Sc2InGaN4 [Pmm2]
functional: HSE06
remark: doubtful: it includes the strain energy of another functional's geometry
mixing energy relative to ScInN2 and ScGaN2 in the Pmmn structure: 33.98 meV per atom

PdNiGe(0 0 1) surface [P4/nmm], 18.6 Å thick film
functional: r2SCAN
vacuum work function: 4.39 eV

tungsten disilicide (WSi2), (0001) surface slab, t ≈ 9 Å, outermost W atoms replaced with Mo
functional: PBEsol
vacuum work function: 4.27 eV

MgZnO2(0 1 0) surface [C2/m], 6.0 Å thick film
functional: HSE06
computed smallest valence-to-conduction band gap at the same k-point: 2.573 eV
experiment: MgZnO2 (alloy, P63mc): band gap 4.5 eV (film)

Ni3Al4(0 0 1) surface [C2/m], 4.5 Å thick film
functional: AM05
vacuum work function: 4.15 eV

aluminum arsenide (AlAs), (1 1 0) facet, 12.2 Å thick film
functional: PBE+D4
E_vac − E_VBM: 5.32 eV
experiment: AlAs (F-43m): ionisation energy 6 eV

KO3Cl phase II, point defect Sr_K, substituted fraction x = 1/7
functional: PBEsol
maximum spin magnetic moment on a single atom: 0.075 Bohr magnetons

SiSn [Pmma], point defect Sb_Si, dopant: Sb, 12.5%
functional: PBEsol
a-axis lattice constant: 4.331 Å
lattice parameter b: 4.278 Å
cell length c: 6.006 Å
average nearest-neighbor distance at the 4-coordinate dopant site: 2.740 Å
per-atom volume change ΔV/V_0: 4.384 %

Ta2NbSnTe4Se4, ultrathin sheet
functional: PET-OMat-S (machine-learned potential)
formation energy from the elements: -0.43 eV atom⁻¹

In2TeSe [Cm], sheet, 1 layer
functional: LDA
E_vac − E_VBM: 5.60 eV

VSnS4 [P2/m], ultrathin sheet, 1 monolayer
functional: PBE+D3(BJ)
electronic DOS in a window of about ±0.2 eV centered on the Fermi energy: 0.444 states/eV per atom
spin polarisation of the electronic states near the Fermi level: 70.68 %
maximum spin magnetic moment on a single atom: 0.823 Bohr magnetons

Ta4Nb2AsPC4 [Cm]
functional: WC
computed bandgap: 0.00 eV

titanium diarsenide (TiAs2) [Pnnm], (0 1 0) facet, 9.8 Å thick film
functional: r2SCAN
electronic DOS in a window of about ±0.2 eV centered on the Fermi energy: 0.671 states/eV per atom

CrMnAs2(0 1 0) surface [Pmc2_1], 18.2 Å thick film
functional: PBEsol
vacuum work function: 3.86 eV

BaCu2Ga [R-3m], (11-20) surface, 8.7 Å film
functional: PBE
vacuum work function: 3.04 eV

PdTaNbSe6 [Cm], P substituting for Se (site 1 of 6), 1 in 30
functional: rev-vdW-DF2
electronic DOS in a window of about ±0.4 eV centered on the Fermi energy: 0.252 states/eV per atom